[DFT-LDA] β-GaSe (space group P63/mmc), sheet, 3 layers: IP = 5.46 eV [measured: GaSe (P-6m2): ionisation energy 5.4 eV (ultraviolet photoemission in ultrahigh vacuum)]
[rev-vdW-DF2] monoclinic ordered PtS0.5Se1.5 (space group Pm), 2D form, 2L (remark: doubtful): IP = 5.52 eV
[HSE03] tetragonal strontium tin nitride SrSnN2(100) surface (space group P4/nmm), 4.0 Å thick layer: IP = 3.91 eV
[revPBE] Ga3PAsSb (space group Imm2), (100) surface, 4.0 Å film: IP = 4.62 eV
[HSE06@PBE] thortveitite-type In2Si2O7(110) surface, 15.7 Å thick layer: IP = 8.65 eV
[optB86b-vdW] hexagonal ordered In0.5Ga0.5Se (space group P6_3mc), 2D form, 2L (remark: doubtful): IP = 5.56 eV
[DFT (PBEsol)] wurtzite ZnSe (space group P63mc), (10-10) surface, 3.5 Å film: IP = 5.78 eV [measured: ZnSe (F-43m): ionisation energy 6.7 eV (approximate)]
[SCAN] trigonal ordered Hg0.5Zn0.5Se0.5Te0.5(11-20) surface (space group P3m1), 8.6 Å thick layer: IP = 5.64 eV
[DFT (PBE)] chalcopyrite AgGaS2(110) surface, 6.1 Å thick layer: IP = 6.00 eV
[DFT (PBE)] PtS2 (space group P-3m1), sheet, 2 layers: IP = 5.34 eV
[WC] monoclinic ordered Sn0.5Ge0.5S0.5Te0.5(010) surface (space group Cm), 8.4 Å thick layer: IP = 4.71 eV
[DFT (PBEsol)] trigonal ordered Mg0.5Zn0.5Se(11-20) surface (space group P3m1), 4.1 Å thick layer: IP = 6.25 eV
[DFT-LDA] rhombohedral ordered Cd0.2Hg0.8Te(11-20) surface (space group R3m), 4.6 Å thick layer: IP = 5.25 eV
[PW91] rhombohedral ordered Hg0.5Zn0.5Te(11-20) surface (space group R3m), 8.9 Å thick layer: IP = 5.09 eV
[DFT (PBE)] orthorhombic La4N2S3(100) surface (space group Pnnm), 6.8 Å thick layer (remark: doubtful: the cells may differ in a second way, such as a distortion that only some of them made, so their differences needn't come from the stated change): IP = 4.75 eV
[DFT (PBE)] alpha-cristobalite SiO2(001) surface, 8.6 Å thick layer: IP = 7.88 eV [measured: SiO2 (amorphous): ionisation energy 9.4 eV]
[r2SCAN+D3(BJ)] rhombohedral Hf3S5Se (space group R3), 2D form, 3L: IP = 6.52 eV
[TPSS] thortveitite-type Cd2V2O7(110) surface, 11.1 Å thick layer: IP = 7.22 eV
[DFT (PBEsol)] trigonal Ga3AsSb2(11-20) surface (space group P3m1), 6.3 Å thick layer: IP = 4.66 eV
[PBE0@PBE] orthorhombic ordered Hf0.5Zr0.5O2(100) surface (space group Pmmn), 5.4 Å thick layer: IP = 6.21 eV
[PBE+D3(BJ)] LiSbSe2, substitutional S on the Se site (6-fold site) in a sheet, 1 of 16 replaced: IP = 4.53 eV
[DFT (PBE)] ZnSnO3 (space group C2/m), (001) surface, 11.6 Å film: IP = 7.70 eV
[r2SCAN meta-GGA] GeSSe, 2D form (remark: doubtful): IP = 5.96 eV
[DFT-LDA] BiSbTe3 (space group R3m), sheet, 2 layers: IP = 5.12 eV
[r2SCAN meta-GGA] trigonal Al3NPAs(11-20) surface (space group P3m1), 3.7 Å thick layer: IP = 5.75 eV
[optB88-vdW] orthorhombic GeSc2Se2Te2(010) surface (space group Imm2), 8.6 Å thick layer: IP = 4.82 eV
[DFT (PBE)] 2H-SiC(10-10) surface, 16.1 Å slab, dangling bonds saturated with H: IP = 4.93 eV
[r2SCAN meta-GGA] rhombohedral ordered Mg0.5Zn0.5S0.5Se0.5(11-20) surface (space group R3m), 6.0 Å thick layer: IP = 6.21 eV
[DFT-LDA] alpha-MgCl2 (space group R-3m), 2D form, thickness 1 layer: IP = 8.85 eV
[RPBE+D3] trigonal ordered AlSe0.5S0.5 (space group P-3m1), 2D form, 2L: IP = 5.59 eV
[vdW-DF-cx] monoclinic Al4GeO8(001) surface (space group C2/m), 22.7 Å thick layer: IP = 6.71 eV
[DFT (PBE)] zinc-blende GaSb (space group F-43m), (110) surface, 17.1 Å film: IP = 4.35 eV [measured: ionisation energy 4.76 eV (single crystal, (110) face, photoelectric threshold)]